Calculated properties

Task: estimate the DFT-PBE result for Cu (copper).
Answer: mean atomic volume 12.0 Å³ per atom
Experimentally, it has a volume of 11.81 Å³/atom (diffraction).

Task: estimate the DFT-PBEsol result for InGa₂AlO₆ (R3, #146) (+0.5% uniaxial strain parallel to [0001]).
Answer: mean atomic volume 10.1 Å³ per atom

Q: What does DFT-PBE give for MgZrO₃ (magnesium zirconate) (Cm, #8) (under biaxial strain of -3.6% in the (001) plane)?
A: The mean atomic volume is 11.8 Å³ per atom.

Q: What does PBE+D3(BJ) give for SnGeF₈ (C2/m, #12)?
A: The mean atomic volume is 13.3 Å³ per atom.

Task: estimate the DFT-PBEsol result for Zn₁₀SSe₈Te (Cm, #8) (under biaxial strain of -1% in the (001) plane).
Answer: mean atomic volume 22.3 Å³ per atom

Task: estimate the DFT-r2SCAN result for rhombohedral germanium selenide.
Answer: mean atomic volume 23.4 Å³ per atom
When GeSe (Pnma) is measured, the volume is 22.91 Å³/atom (diffraction).

Q: What does DFT-PBEsol give for Fe₉Co₅Ni₂ (P4/mmm, #123)?
A: The mean atomic volume is 11.0 Å³ per atom.

Task: estimate the optB88-vdW result for LiPF₆ (lithium hexafluorophosphate) (R3̄, #148).
Answer: mean atomic volume 10.0 Å³ per atom